DFT (PBE) gives CdZnSeTe (R3m) a volume of 24.1 Å³/atom.

DFT (PBEsol) predicts that YSc<sub>2</sub>AlN<sub>4</sub> (Cm) has a volume of 11.3 Å³/atom.

MACE-MPA-0 (machine-learned potential) predicts that ZrPCl (P-4m2) has a volume of 22.9 Å³/atom.

DFT (PBE) predicts that YGa<sub>2</sub>N<sub>3</sub> (Immm) has a volume of 11.6 Å³/atom.

DFT (PBE) predicts that Ba<sub>2</sub>Ti<sub>2</sub>N<sub>3</sub>F<sub>3</sub> (Cm) has a volume of 15.1 Å³/atom.

DFT (PBE) gives Pd<sub>2</sub>CoNiSn<sub>2</sub>Si<sub>2</sub> (Pm) a volume of 16.3 Å³/atom.

DFT (PBEsol) predicts that MgSn<sub>2</sub>O<sub>3</sub> (P2<sub>1</sub>/m) has a volume of 17.7 Å³/atom.

DFT (r2SCAN) gives Nb<sub>2</sub>CAs MAX phase (+1.2% biaxial strain in the (0001) plane) a volume of 14.6 Å³/atom.

SCAN gives face-centered cubic Co a volume of 10.7 Å³/atom. Measurements on it find a volume of 11.17 Å³/atom (diffraction).

DFT (PBEsol) predicts that ordered AlP<sub>0.25</sub>As<sub>0.75</sub> (Pmm2) (+1.5% biaxial strain in the (001) plane) has a volume of 22.6 Å³/atom.

PET-OMAD-S (machine-learned potential) gives CaSn<sub>3</sub>Se<sub>2</sub>S<sub>2</sub> (P4/mmm) a volume of 24.8 Å³/atom.

DFT (PBEsol) gives PtRu<sub>2</sub>CoSi<sub>4</sub> (Pm) a volume of 13.2 Å³/atom.

CHGNet 0.3.0 (machine-learned potential) gives HfC (P6<sub>3</sub>/mmc) (at 10 GPa) a volume of 12.7 Å³/atom.

MACE-MPA-0 (machine-learned potential) predicts that AgNi (P3m1) has a volume of 14.6 Å³/atom.

PET-OMat-S (machine-learned potential) predicts that WCrO<sub>6</sub> (P4/mmm) (at 3 GPa) has a volume of 13.5 Å³/atom.

PBE+U gives CdO (Fm-3m) a volume of 13.6 Å³/atom. Experiment gives CdO (Fm-3m) a volume of 12.95 Å³/atom (diffraction).

MACE-MPA-0+D3(BJ) (machine-learned potential) predicts that CdZnS2 (P3m1) (+1.5% biaxial strain in the (11-20) plane) has a volume of 22.6 Å³/atom.

DFT (PBEsol) gives KScSn<sub>2</sub>O<sub>6</sub> (P4/mmm) (at 12 GPa) a volume of 11.9 Å³/atom.

DFT (PBE) gives L12 TiCo3 (Pm-3m) a volume of 11.7 Å³/atom. When it is measured, the volume is 11.80 Å³/atom (diffraction).

PBE+D3(BJ) gives Ba<sub>2</sub>H<sub>3</sub>NO<sub>6</sub> (P-62m) a volume of 13.4 Å³/atom. In the lab, Ba2H3NO6 (P-62m) shows a volume of 13.09 Å³/atom (150 K, diffraction).

DFT (PBEsol) gives SnVGe2 (Pmm2) a volume of 22.4 Å³/atom.

PET-OMAD-S+D3(BJ) (machine-learned potential) predicts that CO2 (P6222) (at 9 GPa) has a volume of 7.8 Å³/atom. Experimentally, CO2 (Pa-3) at ambient pressure has a volume of 14.82 Å³/atom (150 K, diffraction).

GFN1-xTB (tight binding) gives In<sub>3</sub>Ga<sub>2</sub>AlN<sub>6</sub> (P3m1) a volume of 14.9 Å³/atom.

PET-OMat-S (machine-learned potential) predicts that ScBiFe<sub>2</sub>O<sub>6</sub> (R3) (+1.5% biaxial strain in the (0001) plane) has a volume of 12.3 Å³/atom.

rigid-ion Morse (force field) predicts that Mg<sub>2</sub>GeSiO<sub>6</sub> (R3) has a volume of 9.6 Å³/atom.

DFT (PBEsol) predicts that Li<sub>2</sub>FeSiO<sub>4</sub> (Amm2) has a volume of 10.2 Å³/atom. When Li2FeSiO4 (Pmn21) is measured, the volume is 10.44 Å³/atom (diffraction).

PET-OMat-S (machine-learned potential) gives K<sub>2</sub>TlScBr<sub>6</sub> (Fm-3m) a volume of 39.6 Å³/atom.

PET-MAD-S 1.6 (machine-learned potential) gives AgCuGa<sub>2</sub>Se<sub>4</sub> (I-4) (-2% biaxial strain in the (001) plane) a volume of 23.0 Å³/atom.

PET-OMAD-S (machine-learned potential) predicts that Zn<sub>4</sub>S<sub>3</sub>O (Cm) has a volume of 17.2 Å³/atom.

MACE-MPA-0 (machine-learned potential) predicts that CoAl2 (Cmcm) (remark: doubtful: it relaxed to a cell whose proportions differ from the given one's by over 8%) has a volume of 12.7 Å³/atom.

DFT (PBEsol) gives HfNiGe<sub>2</sub>Si<sub>2</sub> (F222) a volume of 15.2 Å³/atom.

DFT (PBEsol) predicts that CdSn3O4 (P3m1) has a volume of 18.2 Å³/atom.